Computed values

Nb5Mo4 (I4/mmm), (110) slab, film thickness 20.4 Å by BEEF-vdW -> work function φ 4.6 eV
wolframite-type MgMoO4 (P2/c), Ru substituting for Mg, 1 in 4 by DFT-HSE06 -> cell parameter a 4.673 Å, lattice parameter b 5.698 Å, lattice parameter c 4.876 Å, mean dopant-site bond length (CN = 6) 2.063 Å, change in average atomic volume -0.305 %
TaPd5Al4 (P4/mmm), (110) slab, film thickness 4.2 Å by DFT-HSE06 (remark: doubtful: it includes the strain energy of another functional's geometry) -> surface energy 1.6 J m⁻²
Ba2Pd5B4 (C2/m), S substituting for B (9-fold site), 1 in 12 by DFT-r2SCAN -> N(E) within ~0.4 eV of E_F 0.274 states/eV per atom
TiW2Mn (F-43m) by DFT-HSE06 -> N(E) within ~0.4 eV of E_F 0.641 states/eV per atom
Y4PdCu2Zn (R-3m), (11-20) slab, film thickness 9.8 Å by DFT-PBEsol -> work function φ 3.3 eV
Zr2NbRh (P4/mmm), (110) slab, film thickness 4.7 Å by DFT-PBEsol -> work function φ 3.8 eV
SnSiGe2 (Pm), neutral Sn vacancy (next to 3 Ge and 1 Sn), 32-atom cell, from the pure elements by DFT-PBEsol -> defect formation energy 2.0 eV
Rh3NiB2 (C2/m) by DFT-PBEsol -> heat of formation -0.3 eV per atom
ordered Mg0.25Zn0.75S0.25Se0.75 (Cm), (010) slab, film thickness 10.0 Å by DFT-r2SCAN -> surface energy 0.4 J m⁻²
PbHfO3 (lead hafnium oxide) (R-3), (11-20) slab, film thickness 11.0 Å by DFT-HSE06 -> computed band gap 4.5 eV; vs lab value: bulk PbHfO3 (perovskite, Pbam): band gap = 3.4 eV (optical measurement)
TiVRuSn (F-43m), (110) surface, 4.4 Å film by DFT-PBEsol -> magnetic moment per atom 0.5 μB/atom
TbAgTe2 (P-421m), (100) slab, film thickness 6.9 Å by MACE-MPA-0 (machine-learned potential) (remark: not the ground state) -> surface energy 0.3 J m⁻²
Sc3Te4 (Pbam) by DFT (LDA) -> N(E) within ~0.4 eV of E_F 0.432 states/eV per atom
Fe4CoPd2Ni (P4mm), (110) slab, film thickness 9.4 Å by EAM (force field) -> surface energy 1.7 J m⁻²
Ta5VMo4 (P4/mmm), (110) slab, film thickness 9.0 Å by MACE-MPA-0 (machine-learned potential) -> surface energy 2.6 J m⁻²